Calculated properties

Task: estimate the LDA result for Se4TaW [#164] (uniaxial strain ∥ [1-100]: -1.6%).
Answer: calculated band gap 0.00 eV

Task: estimate the PBE result for AsB2Sb [#115].
Answer: calculated band gap 0.85 eV

Task: estimate the mBJ result for MgInAlO4 [R3m].
Answer: calculated band gap 4.61 eV

Q: What does r2SCAN+D3(BJ) give for Al2As5Ga2In [#119] ((001)-plane biaxial strain: +1%)?
A: The calculated band gap is 1.07 eV.

Task: estimate the LAK result for O2SeY2 [#164] (uniaxial strain ∥ [0001]: -1%).
Answer: calculated band gap 2.88 eV

Task: estimate the PBEsol result for Mn2FePt3 [Pmmm] (on the lattice of Mn2FeNi3).
Answer: calculated band gap 0.00 eV

Q: What does HSE06 give for GeSb2Se2Te2 [#44] (external pressure of 2 GPa)?
A: The calculated band gap is 0.00 eV.

Task: estimate the PBEsol result for CdSSe4Sn4 [#44].
Answer: calculated band gap 0.00 eV

Task: estimate the PBEsol result for ordered In0.75Al0.25As [#8] (ε_biax = -1.5% in the (001) plane, all other strains zero).
Answer: calculated band gap 0.25 eV

Task: estimate the HSE06@PBE result for laffittite (AgAsHgS3) ((001)-plane biaxial strain: -3%).
Answer: calculated band gap 2.12 eV
Experimentally, unstrained AgAsHgS3 (Cc) has an optical gap of 1.9 eV (at an unstated temperature).

Task: estimate the optB86b-vdW result for FeNiPt2 [#123] (+2.25% [100]/[001] shear strain).
Answer: calculated band gap 0.00 eV

Task: estimate the revPBE result for Al2GaN4Sc [#6].
Answer: calculated band gap 3.31 eV

Task: estimate the HSE06@PBE result for a sheet of O3I.
Answer: calculated band gap 3.41 eV

Task: estimate the r2SCAN result for Ni3In2Bi2 [C2/m] (+3% biaxial strain in the (100) plane).
Answer: calculated band gap 0.00 eV

Q: What does PBE give for OV [#166] (uniaxial strain ∥ [0001]: +1%)?
A: The calculated band gap is 0.74 eV.

Task: estimate the PBE result for B3Co4 [#15] ((100)-plane biaxial strain: +3%).
Answer: calculated band gap 0.00 eV